Computed values

Crystal; Space group; Method; Volume [Å³/atom]; observed
CdS; P4₂/mnm; PET-MAD-S 1.6 (machine-learned potential); 26.5; CdS (F-43m): volume = 24.81 Å³/atom (diffraction)